First-principles data

hexagonal ordered InTe0.5Se0.5 (P-6m2, No. 187)
functional: PET-OMAD-S+D3(BJ) (machine-learned potential)
enthalpy of formation: -0.30 eV per atom

tetragonal ordered Hf0.5Zr0.5O2 (P-4m2, No. 115), -0.5% uniaxial strain along [001]
functional: LDA
mean atomic volume: 10.7 Å³ per atom

monoclinic In3 Mg3 Si2 (Pm, No. 6), -3.6% biaxial strain in the (001) plane
functional: PBE
average DOS within approximately ±0.2 eV of the Fermi level: 0.339 states/eV per atom
E_strain: 15.73 meV atom⁻¹
average of the two in-plane principal stresses (tension taken as positive): -3.353 GPa

YScAuGa (P-43m), -1.6% biaxial strain in the (001) plane
functional: PBEsol
E_strain: 2.333 meV atom⁻¹
average of the two in-plane principal stresses (tension taken as positive): -1.093 GPa

B3 aluminum monophosphide, on the lattice of GaP
functional: PBE0@PBE
calculated smallest direct gap: 4.657 eV
measured: unstrained AlP (zincblende, F-43m): smallest direct gap 3.62 eV (298 K)

InSbS3 (C2/m)
functional: r²SCAN+D3(BJ)
mean atomic volume: 23.1 Å³ per atom

tetragonal ordered Ga0.5Al0.5P (P-4m2, No. 115), -0.75% uniaxial strain along [001]
functional: PBEsol
mean lateral strain ε_lat: 0.248 %

ordered In0.75Ga0.25Se, ultrathin sheet, +4% biaxial strain in its plane
functional: PBEsol
remark: doubtful
direction-averaged hole mass mh (harmonic mean): 2.148 m_e

cubic zinc telluride (F-43m, No. 216)
functional: r²SCAN
mean atomic volume: 28.2 Å³ per atom
measured: volume 28.22 Å³/atom (diffraction)

orthorhombic ordered W0.25Mo0.75Te2 (Pmm2, No. 25)
functional: rev-vdW-DF2
remark: doubtful
effective mass of electrons: 0.48 m_e

monoclinic ordered Zr0.4Ti0.6N (C2/m, No. 12), +0.75% biaxial strain in the (001) plane
functional: LDA
mean atomic volume: 10.2 Å³ per atom

HfTi7Si8 (Pm)
functional: PET-MAD-S 1.6 (machine-learned potential)
compression modulus: 138 GPa

tetragonal Cl1 Cu1 Mg1 P1 (P4/mmm, No. 123)
functional: PBE+D3
enthalpy of formation: -0.39 eV per atom

PtNi3SiGe3 (Pm)
functional: PBEsol
average DOS within approximately ±0.2 eV of the Fermi level: 0.302 states/eV per atom

tantalum(IV) selenide, ultrathin sheet
functional: PET-OMAD-S (machine-learned potential)
average in-plane Young's modulus of the sheet: 70.23 N/m

Au2O3 (Fdd2), +2.4% uniaxial strain along [001]
functional: PBEsol
mean atomic volume: 13.3 Å³ per atom
measured: unstrained Au2O3 (Fdd2): volume 12.95 Å³/atom (diffraction)